Computed values

GaAlS3 (space group C2/m), (010) surface, 5.4 Å film
functional: PBEsol
remark: doubtful: the cells may differ in a second way, such as a distortion that only some of them made, so their differences needn't come from the stated change
ionization energy: 6.0 eV

titanium orthosilicate(1 0 0) slab (space group Cmmm), 15.7 Å thick film
functional: BLYP
ionization energy: 7.2 eV

stannic sulfide, atomically thin sheet
functional: HSE06
ionization energy: 7.4 eV

cubic gallium monophosphide(1 1 0) slab, 3.8 Å thick film
functional: LDA
ionization energy: 5.7 eV
measured: ionisation energy = 6.01 eV ((110) face)

PbFCl-type barium hydride chloride(1 0 0) slab, 8.8 Å thick film
functional: PBE
ionization energy: 5.0 eV

Cd2AsCl (space group P3m1), (11-20) surface, 9.0 Å film
functional: LDA
ionization energy: 5.4 eV

SrCa3O4 (strontium calcium oxide) (space group R-3m), (11-20) facet, 5.2 Å thick film
functional: PBE
ionization energy: 3.1 eV

PtZnO2 (space group P4/nmm), sheet, 1 layer
functional: rev-vdW-DF2
ionization energy: 5.9 eV

HgMgTe2 (mercury magnesium telluride) (space group R3m), (11-20) facet, 9.2 Å thick film
functional: HSE06@PBE
ionization energy: 5.8 eV

chalcopyrite copper aluminium ditelluride(1 1 0) slab, 6.5 Å thick film
functional: PBE
ionization energy: 5.1 eV

Na2ClF (space group P4/mmm), (110) surface, 8.0 Å film
functional: PBEsol
ionization energy: 6.6 eV

wurtzite AlN (space group P63mc), (10-10) surface, 5.4 Å film
functional: LDA
ionization energy: 5.9 eV
measured: AlN (P63mc): ionisation energy = 9.5 eV (air-exposed epitaxial film, unchanged after sputter and anneal, synchrotron ARUPS)

AlB2P3(11-20) slab (space group P3m1), 6.8 Å thick film
functional: PBE
ionization energy: 5.4 eV

beta-bismuth sesquioxide(0 0 1) slab, 11.1 Å thick film
functional: r2SCAN+rVV10
ionization energy: 6.8 eV

orthorhombic tridymite (SiO2) (space group C2221), (110) surface, 13.1 Å film
functional: PBEsol+D3(BJ)
ionization energy: 6.5 eV
measured: SiO2 (amorphous): ionisation energy = 9.4 eV

rutile hafnium(IV) oxide(0 0 1) slab (space group P42/mnm), 8.0 Å thick film
functional: PBEsol
ionization energy: 5.2 eV

AlBP2(0 1 0) slab (space group Cm), 6.6 Å thick film
functional: r²SCAN
ionization energy: 5.4 eV

6H-cadmium diiodide (space group P-3m1), atomically thin sheet, 4-layer-thick film
functional: HSE06+D3(BJ)
ionization energy: 6.9 eV

YInTeSe(11-20) slab (space group R3m), 6.3 Å thick film
functional: HSE06
ionization energy: 4.6 eV

magnesium wolframate(1 1 0) slab (space group I41/amd), 9.5 Å thick film
functional: RPBE
ionization energy: 7.1 eV

MgCd3S2Se2(0 1 0) slab (space group Cm), 6.3 Å thick film
functional: PBE
ionization energy: 5.8 eV

HfZrS2Se2, atomically thin sheet
functional: PBEsol
ionization energy: 5.7 eV

K3Cl2Br(0 0 1) slab (space group Immm), 6.9 Å thick film
functional: PBE
ionization energy: 5.4 eV

PbSnSeTe(11-20) slab (space group R3m), 6.6 Å thick film
functional: r²SCAN
ionization energy: 4.4 eV